formula & space group & system & theory & remark & result & experiment \\
\hline
sodium nickel ruthenium oxide Na$_{2}$Ni$_{3}$RuO$_{8}$ & C2/m & - & r2SCAN+U & the magnetic order is undecided & magnetic moment 0.4 Bohr magnetons per atom & - \\
Rb2Te2 & Immm & - & HSE & - & calculated smallest direct gap 1.52 eV & - \\
BaBeSiO$_{4}$ & F$\bar{4}$3m & - & r²SCAN & - & average volume per atom 14 Å^3/atom & - \\
Hf$_{2}$Cu$_{5}$In intermetallic & R$\bar{3}$m & - & r²SCAN & - & bulk modulus 144 GPa & - \\
LiRuMoO6 & R3 & - & r²SCAN & - & largest atomic magnetic moment 1.30 μ_B; magnetization 0.00 T; magnetic energy difference ΔE = E$_{other}$ − E$_{FM}$ (lowest-energy other order) -78.7 meV per magnetic atom & - \\
strontium cobalt thorium oxide SrCo$_{2}$ThO$_{6}$ & P1 & - & r2SCANh & - & calculated band gap E$_{g}$ 1.7 eV & - \\
cesium strontium chloride CsSr$_{2}$Cl$_{5}$ & I4/mcm & - & r2SCAN+rVV10 & - & crystal density 3.41 g/cm^3; formation energy ΔE$_{cp}$ relative to the most competing phases 26 meV per atom; atomization energy per atom 4.18 eV/atom & - \\
SrN2 & I4/mmm & - & r²SCAN & - & crystal density 4.23 g/cm^3; atomization energy per atom 4.40 eV/atom; DOS at E$_{F}$ 0.482 per eV per atom & - \\
Co2GeO4 & Fd-3m & double counting: following, kelvin: 600 & PBEsol+DMFT at 600 K & - & magnetic-ion share of the DMFT DOS at the gap edge where that share is smaller (0 if gapless or if a wide band sets the gap) 0.0 %; mean persistent Co moment (DMFT) 2.9 μ_B & - \\
NbW2O3 & P4/mmm & - & r²SCAN & - & heat of formation -1.5 eV/atom & - \\
lithium nickel ruthenium oxide Li$_{2}$Ni$_{3}$RuO$_{8}$ & R$\bar{3}$ & - & r²SCAN & - & calculated smallest direct gap 0.40 eV & - \\
BaNi$_{3}$V$_{2}$O$_{8}$(OH)$_{2}$ & R$\bar{3}$m & - & r2SCAN+U & - & average volume per atom 12 Å^3/atom & BaNi3V2O8(OH)2 (C2/m): volume 11.60 Å³/atom (293 K, diffraction) \\